| Crystal | Symmetry | Theory | Remark | Result | experiment |
|---|---|---|---|---|---|
| Cu2 Ir1 Mo4 Rh1 | P4/mmm, tetragonal | hybrid DFT (HSE06) | - | cell volume per atom 14.0 A^3/atom | - |
| VSi2 | Fm-3m | RPA@PBEsol | doubtful: it includes the strain energy of another functional's geometry | E_f 0.31 eV per atom | VSi2 (P6422): formation enthalpy -112.4 kJ/mol (powder, high-temperature calorimetry) |